Formula  Space group  System  Functional  Remark  Result  lab value
Sr₃P₂ (tristrontium diphosphide)  C2/m  -  hybrid DFT (HSE06)  -  E_form -1.18 eV atom⁻¹  Sr3P2 (phase not stated): formation enthalpy -152 kcal/mol, or -1.32 eV/atom (298 K)
Rb₂BaCd₂O₄  C2/m  -  hybrid DFT (HSE06)  -  lowest zone-center optical phonon frequency (negative if imaginary) 54.77 cm-1  -
AlPSnS  P3m1  -  AFQMC  -  crystal binding energy relative to isolated atoms 3.887 eV atom⁻¹  -
Al₃P₂As  I4̄m2  pressurized to 1 GPa  DFT-PBEsol  without LO-TO splitting  ω_max(Γ) 441 cm-1  -
CsRb3TeHI  Imm2  +4.5% shear strain between [100] and [010]  DFT-PBEsol  without LO-TO splitting  ω_max(Γ) 697 cm-1  -
MgZn₃STeSe₂  Pmm2  -  WC  doubtful: it includes the strain energy of another functional's geometry  enthalpy of mixing ΔH_mix from the Pmm2 end members MgZn₃SSe₃ and MgZn₃STe₃ 12.01 meV/atom  -
Mg₅Pd  P6̄2m  -  DFT (LDA)  -  V/N 18.5 Å^3/atom  -
BaPtWO₆  P312  -  DFT (r2SCAN)  doubtful  electron effective mass m* 2.36 mₑ  -
CuAu-ordered copper indium disulfide  P4̄m2  -0.5% (001) biaxial strain  hybrid DFT (HSE06)  without LO-TO splitting  ω_max(Γ) 310 cm-1  unstrained CuInS2 (I-42d): highest zone-centre phonon 328 cm⁻¹ (infrared spectroscopy)
AgAlGeSeS₃  P1  -  WC  -  E_form -0.56 eV atom⁻¹  -
AgAu₂PS₄  I4̄2m  -  rMGGAC  -  calculated direct band gap 1.178 eV  -
GePb2C2Sn  I-4m2  -  PET-OMat-S (machine-learned potential)  -  V/N 22.6 Å^3/atom  -
Ni6In2N  Fm-3m  -  PET-OMat-S (machine-learned potential)  without LO-TO splitting  ω_max(Γ) 532 cm-1  -
HfZr₃Se₆Te₂  P3m1  +0.75% (0001) biaxial strain  mBEEF  -  density of electronic states g(E) within roughly 0.4 eV on either side of the Fermi level 0.183 states/eV per atom  -
Rb2ZnCdOSe2  Cm  -  DFT (r2SCAN)  -  theoretical density 4.829 g/cm3; ⟨d_NN⟩ 2.430 Å; lattice parameter a 12.82 Å; cell parameter along the b axis 4.187 Å; unit cell dimension c 7.841 Å; ∠(a, c) of the conventional cell 121.4 deg  -
BaTa2S6  P-31m  -  hybrid DFT (HSE06)  -  V/N 26.6 Å^3/atom  -
TiFeCuIn  F-43m  -  LAK  not the ground state; doubtful  V/N 16.1 Å^3/atom  -
Y₂ScAlN₄  Pmmm  -  DFT-PBEsol  -  electron effective mass m* 0.18 mₑ  -
SnSiGe2  P-4m2  -2.25% biaxial strain in the (001) plane  PET-OMat-S (machine-learned potential)  -  E(ε) − E(0) 7.801 meV/atom; half-trace of the in-plane stress tensor (compression negative) -2.214 GPa  -
MgPbP₂  I4̄2d  -  hybrid DFT (HSE06)  -  electron effective mass m* 0.11 mₑ  -
Sr₂TaNO₃  Cmcm  -3.6% biaxial strain parallel to (010), zero out-of-plane strain  DFT-PBEsol  -  calculated direct band gap 0.812 eV  -
HfNb₂Ru₃  P4/mmm  -  DFT-PBEsol  -  V/N 15.8 Å^3/atom  -
Zn₃CdSSeTe₂  Cm  -  DFT (LDA)  -  lowest zone-center optical phonon frequency (negative if imaginary) 54.65 cm-1  -
ScGaAl  P6̄m2  -  PET-OMAD-S (machine-learned potential)  -  G_H 59.68 GPa; E_Hill 145.3 GPa; C11 170.9 GPa; C12 55.09 GPa; C13 53.46 GPa; C33 117.2 GPa  -
Mg₅TiSn₂  C222  -  MACE-MPA-0 (machine-learned potential)  -  E_form -0.07 eV atom⁻¹  -
ordered InTe₀.₅S₀.₅  Pmn2₁  uniaxial strain ε = -1% along [001]  B3LYP  -  calculated direct band gap 2.267 eV  -
MgHfGeO₅  Cmc2₁  -  DFT-PBEsol  -  total (electronic + ionic) dielectric constant 13.6  -
Sr₄ZnCuO₆  C2/m  -  AM05  -  electron effective mass m* 1.91 mₑ  -
Ru2RhNiAl4  Pmm2  -3% uniaxial strain along [100], other dimensions held  DFT-PBEsol  doubtful: the average over energy may be far from the value at the Fermi level itself, and can even change the other way  density of electronic states g(E) within roughly 0.2 eV on either side of the Fermi level 0.257 states/eV per atom  -
SnPb3Cl8  Cm  -  DFT-PBEsol  -  ⟨ε_∞⟩ 4.579; directionally averaged long-wavelength refractive index 2.140  -
InGa₄PAs₄  R3m  pressurized to 2 GPa  evGW0@r2SCAN  -  calculated band-gap energy 1.31 eV  -
MgCaO2  Pmmn  -  DFT (r2SCAN)  -  G_H 92.69 GPa; E_Hill 226.7 GPa; Poisson's ratio (Hill) 0.223; isotropic aggregate V_P 8.686 km/s; polycrystalline transverse sound velocity 5.186 km/s  -